First-principles data

PBEsol+D3(BJ) run on rhombohedral elemental antimony (space group R-3m, no. 166) finished: cell volume per atom = 28.2 Å³/atom; vs experiment: volume 30.20 Å³/atom (diffraction)
PBEsol run on Pb3CdSn2S6 (space group Cmmm, no. 65), (100) plane strained biaxially by -0.75% finished: cell volume per atom = 23.8 Å³/atom
MACE-MPA-0 (machine-learned potential) run on HfSi3O8 (space group Pmm2, no. 25) finished: cell volume per atom = 9.2 Å³/atom
r²SCAN run on GaAlAs2 (space group Cm) finished: cell volume per atom = 22.8 Å³/atom